First-principles data

Task: estimate the PBE0 result for GeO$_{8}$Si$_{2}$Zr (P$\bar{1}$, no. 2).
Answer: calculated band gap 5.2 eV

Task: estimate the PBE result for CoMnPdPt$_{5}$ (Pmm2, no. 25).
Answer: net magnetic moment 0.8 μB/atom

Q: What does PBE+D3(BJ) give for AsMg$_{2}$Te$_{2}$ (P6$_{3}$/mmc, no. 194)?
A: The density is 5.138 g/cm³, the mean distance to the nearest neighbour is 2.812 Å, the lattice constant a is 4.076 Å, the lattice constant c is 17.02 Å and the mean distance from the As site to its 6 nearest neighbours is 2.764 Å.

Task: estimate the r²SCAN result for LuScTa2O8 (P2) (remark: doubtful).
Answer: hole mass (harmonic mean over directions) 2.181 m_e

Q: What does r²SCAN give for CoNiO$_{2}$ (P4/mmm, no. 123) (remark: not the ground state)?
A: The net magnetic moment is 1.2 μB/atom.

Q: What does MACE-MPA-0 (machine-learned potential) give for AuCoSn$_{2}$Zr$_{2}$ (R3m, no. 160) (remark: without LO-TO splitting)?
A: The highest zone-center phonon frequency is 231 cm-1.

Task: estimate the rev-vdW-DF2 result for HfReS$_{2}$Te$_{2}$ (P3m1, no. 156).
Answer: volume 24 Å³/atom

Task: estimate the r²SCAN result for a 2D sheet of Bi$_{2}$GeTe$_{4}$ (+0.5% biaxial strain in its plane) (remark: doubtful).
Answer: electron affinity 4.1 eV

Q: What does PBEsol give for wurtzite AlSb (P63mc) (+1% biaxial strain in the (11-20) plane, other dimensions held) (remark: doubtful)?
A: The static dielectric constant is 13.
Measurements on unstrained AlSb (F-43m) find a static permittivity of 11.21 (300 K, from infrared measurement).

Q: What does PET-OMAD-S (machine-learned potential) give for titanium nitride (-4.5% biaxial strain in the (001) plane)?
A: The lowest optical phonon at the zone centre (negative if imaginary) is 462.6 cm⁻¹.

Q: What does PBE+D3(BJ) give for BiLaOSe$_{2}$ (P4/nmm, no. 129)?
A: The lowest optical phonon at the zone centre (negative if imaginary) is 21.72 cm⁻¹.

Q: What does PBE+D3(BJ) give for GaAsS₂Se₂ (P2/m)?
A: The density is 5.086 g/cm³, the mean distance to the nearest neighbour is 2.487 Å, the lattice constant a is 5.312 Å, the lattice constant b is 3.566 Å, the lattice constant c is 6.373 Å and the β of the conventional cell is 97.43 °.

Q: What does PBEsol give for Cr$_{3}$Li$_{2}$O$_{8}$Se (R$\bar{3}$m, no. 166) (on the lattice of Li2Cr3TeO8)?
A: The mean distance to the nearest neighbour is 1.994 Å and the mean distance from the Se site to its 6 nearest neighbours is 2.039 Å.

Task: estimate the r²SCAN result for Ni$_{5}$O$_{8}$Zn (F$\bar{4}$3m, no. 216).
Answer: largest spin moment on one atom 1.760 μB

Q: What does r²SCAN give for AlB$_{2}$In$_{3}$N$_{6}$ (Cm, no. 8) (at 10 GPa)?
A: The volume is 11 Å³/atom.

Q: What does PBE give for CuMg$_{3}$O$_{4}$ (P2/m, no. 10)?
A: The calculated band gap is 0.0 eV.

Q: What does r²SCAN give for As$_{6}$GaIn$_{5}$ (P$\bar{4}$m2, no. 115) (at 1.5 GPa)?
A: The lowest optical phonon at the zone centre (negative if imaginary) is 40.29 cm⁻¹.

Q: What does PBE give for Cl$_{2}$KNa (P$\bar{3}$m1, no. 164) (+0.75% biaxial strain in the (0001) plane) (remark: without LO-TO splitting)?
A: The highest zone-center phonon frequency is 195 cm-1.

Task: estimate the PBE result for HfO$_{8}$Zr$_{3}$ (R$\bar{3}$m, no. 166) (at 2.5 GPa).
Answer: change in volume -1.016 %

Q: What does LDA give for O$_{2}$SnZn (I4mm, no. 107)?
A: The hole mass (harmonic mean over directions) is 0.516 m_e, the elastic constant C11 is 127.8 GPa, the elastic constant C12 is 130.4 GPa, the elastic constant C13 is 57.74 GPa and the elastic constant C33 is 164.2 GPa.

Q: What does PET-OMat-S (machine-learned potential) give for Al$_{2}$Au (Fm$\bar{3}$m, no. 225) (on the lattice of Al2Cu)?
A: The lowest optical phonon at the zone centre (negative if imaginary) is 274.7 cm⁻¹.

Q: What does PBE+D3(BJ) give for Ga$_{4}$SSe$_{3}$ (R3m, no. 160)?
A: The lattice constant a is 3.729 Å, the lattice constant c is 47.10 Å, the density is 4.813 g/cm³, the mean distance to the nearest neighbour is 2.436 Å, the shortest distance from Se to its first shell of neighbours is 2.463 Å and the longest distance from Se to its first shell of neighbours is 2.464 Å.

Q: What does PBE give for AlGa$_{2}$N$_{4}$Sc (Pm, no. 6)?
A: The calculated band gap is 2.6 eV.

Q: What does r2SCAN+D4 give for zinc-blende GaP (F-43m)?
A: The volume is 20 Å³/atom.
In the lab, it shows a volume of 20.24 Å³/atom (diffraction).